Benchmark for Zr5Ir3 (P6122)

Volume: calculated: r2SCAN 19.54 Å³/atom | expt.: 20.09 Å³/atom (diffraction)